DFT results

NbInBi (Cc) / GGA-PBE / formation energy from the elements: 0.0 eV atom⁻¹
ZnSnO2 (P4/nmm) / PBE+D3(BJ) / formation energy from the elements: -1.2 eV atom⁻¹
tetragonal CsNa2CuS2 (P4mm, #99) / DFT-LDA / formation energy from the elements: -0.6 eV atom⁻¹
trigonal MgCd5S3Se3 (P3m1, #156) / GGA-PBE / formation energy from the elements: -0.7 eV atom⁻¹
hexagonal AlBP2 (P-6m2, #187) / PBE+D3(BJ) / formation energy from the elements: 0.1 eV atom⁻¹
cubic Ni4TiSiO8 (F-43m, #216) / DFT-LDA (remark: doubtful: it includes the strain energy of another functional's geometry) / formation energy from the elements: -1.9 eV atom⁻¹
monoclinic ordered Ga2Se1.5Te1.5 (Pm, #6) / PET-OMAD-S (machine-learned potential) / formation energy from the elements: -0.3 eV atom⁻¹
monoclinic Sc2In2AlBN6 (Cm, #8) / DFT-LDA (remark: doubtful: it includes the strain energy of another functional's geometry) / formation energy from the elements: -1.1 eV atom⁻¹
hexagonal FeNbSe4 (P-6m2, #187) / r2SCAN meta-GGA (remark: doubtful: it includes the strain energy of another functional's geometry) / formation energy from the elements: -0.6 eV atom⁻¹
orthorhombic GeSi2O6 (C222, #21) / SevenNet-l3i5 (machine-learned potential) / formation energy from the elements: -2.4 eV atom⁻¹
trigonal Fe2MnNi (P3m1, #156) / MACE-MPA-0 (machine-learned potential) / formation energy from the elements: 0.1 eV atom⁻¹
GeSSe (I212121) / MACE-MPA-0 (machine-learned potential) / formation energy from the elements: -0.3 eV atom⁻¹
tetragonal NiZrP2 (P4/nmm, #129) / GGA-PBE / formation energy from the elements: -1.0 eV atom⁻¹
BiSbSe2Te (R3m) / MS2 (remark: doubtful: it includes the strain energy of another functional's geometry) / formation energy from the elements: -0.2 eV atom⁻¹
cubic lead monoxide (Fm-3m, #225) / DFT-LDA / formation energy from the elements: -1.1 eV atom⁻¹; vs lab value: PbO (phase not stated): formation enthalpy = -217.32 kJ/mol, or -1.1262 eV/atom (298.15 K)
orthorhombic Ni5AgSn2 (Amm2, #38) / GGA-PBE (remark: doubtful: it includes the strain energy of another functional's geometry) / formation energy from the elements: -0.1 eV atom⁻¹
orthorhombic ordered Cd0.5Zn0.5HF (Cmmm, #65) / GGA-PBEsol / formation energy from the elements: -0.9 eV atom⁻¹
monoclinic zinc germanium nitride (P2_1/c, #14) / revPBE (remark: doubtful: it includes the strain energy of another functional's geometry) / formation energy from the elements: 0.0 eV atom⁻¹
orthorhombic Nb2CN (Imma, #74) / GGA-PBEsol / formation energy from the elements: -1.0 eV atom⁻¹
trigonal BiGe2InTe5 (P3m1, #156) / DFT-LDA / formation energy from the elements: -0.2 eV atom⁻¹
wurtzite-stannite copper zinc tin sulfide / GGA-PBEsol / formation energy from the elements: -0.5 eV atom⁻¹; vs lab value: Cu2ZnSnS4 (I-4): formation enthalpy = -468 kJ/mol (at 298 K, by reaction calorimetry from simple sulphides)
orthorhombic ordered WS1.5Te0.5 (Imm2, #44) / PET-OMat-S+D3(BJ) (machine-learned potential) / formation energy from the elements: -0.7 eV atom⁻¹
tetragonal RbLaSn2O6 (I-42m, #121) / GGA-PBE / formation energy from the elements: -2.0 eV atom⁻¹
orthorhombic RuNbO4 (Cmmm, #65) / GGA-PBEsol / formation energy from the elements: -1.9 eV atom⁻¹
rhombohedral Ta2Si3C5 (R3m, #160) / MACE-MPA-0 (machine-learned potential) / formation energy from the elements: 0.2 eV atom⁻¹
orthorhombic Ga3Al2NSb4 (Imm2, #44) / PET-OMAD-S (machine-learned potential) / formation energy from the elements: 0.0 eV atom⁻¹
rhombohedral ordered In0.5Ga1.5O3 (R-3, #148), ordered R-3 structure with 50% unlike-atom pairs / DFT-LDA (remark: doubtful: it includes the strain energy of another functional's geometry) / formation energy from the elements: -2.1 eV atom⁻¹
TaV2ReS8 (P2/m) / DFT-LDA (remark: doubtful: it includes the strain energy of another functional's geometry) / formation energy from the elements: -0.9 eV atom⁻¹
Mn2SbP2 (P63/mmc) / rev-vdW-DF2 / formation energy from the elements: 0.0 eV atom⁻¹
orthorhombic MoPtNi (Imm2, #44) / GGA-PBEsol / formation energy from the elements: -0.3 eV atom⁻¹
monoclinic ordered Sn0.5Ge0.5Sb2Se4 (Cm, #8) / GGA-PBE (remark: doubtful: it includes the strain energy of another functional's geometry) / formation energy from the elements: -0.2 eV atom⁻¹
monoclinic W4Mo2Ir3Ag3 (Pm, #6) / GGA-PBEsol / formation energy from the elements: 0.2 eV atom⁻¹